DFT results

rhombohedral GeTe, at 4 GPa
functional: PBEsol
bulk modulus B: 66 GPa
measured: GeTe (R3m) at ambient pressure: bulk modulus 35 GPa (synchrotron powder XRD in a diamond anvil cell)